At the HSE06 level, Pb₄S₂SeTe (space group P4mm) shows a volume of 29.9 Å³/atom. At the MACE-MPA-0 (machine-learned potential) level, the Mg-In-Zr-Au compound MgInZr₈Au₂ (space group I4/mmm) shows a volume of 22.0 Å³/atom. According to r²SCAN, the Fe-Pt compound FePt (space group P4/nmm) (remark: doubtful: it relaxed to a cell whose proportions differ from the given one's by over 8%) has a volume of 13.9 Å³/atom. When FePt (P4/mmm) is measured, the volume is 13.80 Å³/atom (diffraction). At the r²SCAN level, B4 MgS (initial structure: wurtzite) shows a volume of 22.6 Å³/atom. Experiment gives MgS (Fm-3m) a volume of 17.61 Å³/atom (diffraction). At the optB88-vdW level, CaMgSe2 (space group P4/mmm) (-0.5% biaxial strain in the (100) plane) shows a volume of 23.7 Å³/atom. According to vdW-DF3-opt1, the Zr-Ru-Al compound ZrRuAl₂ (space group F4̄3m) has a volume of 15.8 Å³/atom. According to LDA, Sc₂TiN₂ (scandium titanium nitride) (space group Immm) has a volume of 12.4 Å³/atom. At the r²SCAN level, the Pd-In-Al compound Pd₂InAl₂ (space group C2/m) shows a volume of 17.4 Å³/atom. At the OFR2 level, the W-Ga-Al compound WGaAl₂ (space group I4/mmm) shows a volume of 14.8 Å³/atom. According to r²SCAN, the Zr-Nb-Cu compound Zr₂Nb₂Cu (space group I4/mmm) has a volume of 18.7 Å³/atom. According to r²SCAN, Cs₂SbOCl₅ (space group I4mm) has a volume of 30.4 Å³/atom. According to MACE-MPA-0 (machine-learned potential), Sr₄Au₄BiSb₃ (strontium gold bismuth antimonide) (space group P4̄3m) has a volume of 29.7 Å³/atom. According to r²SCAN, CdHgC₄N₄Se₂S₂ (space group C2) has a volume of 21.8 Å³/atom. According to PET-OMat-S+D3(BJ) (machine-learned potential), Sr₃Ca₃GeO₈ (space group C2/m) has a volume of 15.4 Å³/atom. At the LDA level, Zn₃In₂O₆ (zinc indium oxide) (space group R3m) shows a volume of 12.5 Å³/atom. According to mBEEF, the V-Mo-W compound V₂MoW (space group Pmmm) has a volume of 14.3 Å³/atom. According to BLYP, Hf₂WC₃ (hafnium tungsten carbide) (space group P3̄m1) has a volume of 12.1 Å³/atom. According to MS-B86bl, CoRhSi₄ (cobalt rhodium silicide) (space group P4/mmm) has a volume of 13.7 Å³/atom. At the PBEsol level, TiGeAs (space group I4mm) shows a volume of 15.6 Å³/atom. At the PET-OMat-S (machine-learned potential) level, LuLiSTe (space group R-3m) shows a volume of 24.2 Å³/atom. At the GFN1-xTB (tight binding) level, In₂Al₃P₄Sb (space group R3m) shows a volume of 23.7 Å³/atom. According to LDA, BaZnSiGe₂ (space group I4mm) has a volume of 20.6 Å³/atom. At the r²SCAN level, InGaB2N4 (space group I-42m) (+1.6% uniaxial strain along [001]) shows a volume of 9.3 Å³/atom. At the MACE-MPA-0 (machine-learned potential) level, the Mo-Cu compound Mo₇Cu (space group P4/mmm) shows a volume of 15.4 Å³/atom. According to PET-MAD-S 1.6+D3(BJ) (machine-learned potential), Ba₂AgSb (barium silver antimonide) (space group Fm3̄m) has a volume of 35.3 Å³/atom. At the HSE06 level, MgCd₂HgTe₄ (magnesium cadmium mercury telluride) (space group P4̄2m) shows a volume of 34.9 Å³/atom. At the PET-MAD-S 1.6 (machine-learned potential) level, Ga₂S₂Te (space group I4₁md) shows a volume of 25.9 Å³/atom. At the HSE06 level, the Ag-In-Sn compound AgInSn₂ (space group Pmm2) (remark: doubtful: it relaxed to a cell whose proportions differ from the given one's by over 8%) shows a volume of 24.5 Å³/atom. At the r²SCAN level, GeSi₅C₆ (space group C222) shows a volume of 10.6 Å³/atom. According to r²SCAN+SOC, Ba₃V₂O₈ (barium vanadium oxide) (space group R3̄m) (-1.5% biaxial strain parallel to (0001)) has a volume of 15.6 Å³/atom. When unstrained Ba3V2O8 (R-3m) is measured, the volume is 15.79 Å³/atom (diffraction). At the PBEsol level, Al₆PSb₅ (space group P3m1) shows a volume of 27.6 Å³/atom. According to r²SCAN+D3(BJ), the Sc-Mo compound ScMo₅ (space group C2/m) (under 3 GPa pressure) has a volume of 15.8 Å³/atom.